First-principles data

We ran DFT-PBEsol on KNi2Se2 (I4/mmm) (remark: without LO-TO splitting) and found that its highest phonon wavenumber at q = 0 (without LO–TO splitting) is 234 cm^-1.
We ran DFT-PBEsol on calcite calcium carbonate (at 2 GPa) (remark: without LO-TO splitting) and found that its highest phonon wavenumber at q = 0 (without LO–TO splitting) is 1444 cm^-1. Experiment gives CaCO3 (calcite, R-3c) a highest zone-centre phonon of 1440 cm⁻¹ (powder, film, micro-Raman).
We ran DFT-PBEsol on GeSi2C3 (P63mc) (on the lattice of TiSi2C3) (remark: without LO-TO splitting) and found that its highest phonon wavenumber at q = 0 (without LO–TO splitting) is 874 cm^-1.
We ran PBE+D4 on Al2AsSb (P3m1) (remark: without LO-TO splitting) and found that its highest phonon wavenumber at q = 0 (without LO–TO splitting) is 360 cm^-1.
When α-Al2O3 (R-3c) (at 12 GPa) is calculated with DFT-PBEsol (remark: without LO-TO splitting), the highest phonon wavenumber at q = 0 (without LO–TO splitting) is 790 cm^-1. As measured, Al2O3 (corundum, R-3c) at ambient pressure has a highest zone-centre phonon of 751 cm⁻¹ (ceramic, Raman backscattering).
When ordered In0.25Al0.75N (P3m1) (at 8 GPa) is calculated with DFT-PBEsol (remark: without LO-TO splitting), the highest phonon wavenumber at q = 0 (without LO–TO splitting) is 845 cm^-1.
When LaNaO2 (R-3m) (on the lattice of LaCuO2) is calculated with PET-OMAD-S (machine-learned potential) (remark: without LO-TO splitting), the highest phonon wavenumber at q = 0 (without LO–TO splitting) is 672 cm^-1.
When GaAlN2 (P4/mmm) (-1% uniaxial strain along [001]) is calculated with DFT-PBE (remark: without LO-TO splitting), the highest phonon wavenumber at q = 0 (without LO–TO splitting) is 644 cm^-1.